Within HSE06, ordered Mg<sub>0.2</sub>Cd<sub>0.4</sub>Zn<sub>0.4</sub>O (R3m) is found to have a computed smallest direct gap of 1.778 eV.

Within optPBE-vdW, AuAlO<sub>2</sub> (Pna2<sub>1</sub>) is found to have a computed smallest direct gap of 1.805 eV.

LuGaF<sub>6</sub> (R-3) was studied in HSE06, where its computed smallest direct gap equals 8.779 eV.

Within HSE06, ordered In<sub>0.75</sub>Ga<sub>0.25</sub>N (P-43m) is found to have a computed smallest direct gap of 0.968 eV.

Cd<sub>2</sub>OS (Pnma) was studied in SOGGA (remark: doubtful: it relaxed to a cell whose proportions differ from the given one's by over 8%), where its computed smallest direct gap equals 0.213 eV.

Within HSE06, SrV2O6 (C2/m) is found to have a computed smallest direct gap of 4.152 eV.

Ga<sub>3</sub>AlBP<sub>5</sub> (R3m) (-2.25% [11-20] uniaxial strain, lateral dimensions fixed) was studied in PBEsol, where its computed smallest direct gap equals 0.710 eV.

Within r2SCAN0, ordered InP<sub>0.6</sub>As<sub>0.2</sub>Sb<sub>0.2</sub> (R3m) is found to have a computed smallest direct gap of 0.697 eV.

Within optB88-vdW, Ba<sub>2</sub>SrF<sub>6</sub> (Immm) is found to have a computed smallest direct gap of 6.673 eV.

Within HSE06, LuGe<sub>2</sub>TaO<sub>8</sub> (I-4) (using the ScGe<sub>2</sub>TaO<sub>8</sub> cell parameters) is found to have a computed smallest direct gap of 5.353 eV.

Within PBEsol, Na2TlInBr4 (P2/m) (+3% uniaxial strain along [100]) is found to have a computed smallest direct gap of 2.346 eV.

Al<sub>5</sub>NP<sub>4</sub> (Imm2) was studied in HSE06, where its computed smallest direct gap equals 1.258 eV.

Within HSE06, akimotoite (MgSiO3) (R-3) (-0.75% uniaxial strain along [1-100]) is found to have a computed smallest direct gap of 8.319 eV. Measurements on unstrained MgSiO3 (enstatite, Pbca) find a band gap of 8.8 eV (300 K, normal-incidence specular reflectance).

CsCuO (Cmcm) was studied in DD-PBE0, where its computed smallest direct gap equals 3.204 eV.

half-Heusler ZrIrSb was studied in LDA, where its computed smallest direct gap equals 1.944 eV. Experiment gives it a smallest direct gap of 1.9 eV (powder, diffuse reflectance).

ordered BeZn<sub>0.5</sub>Cd<sub>0.5</sub>Se<sub>2</sub> (Pc) was studied in HSE06, where its computed smallest direct gap equals 3.187 eV.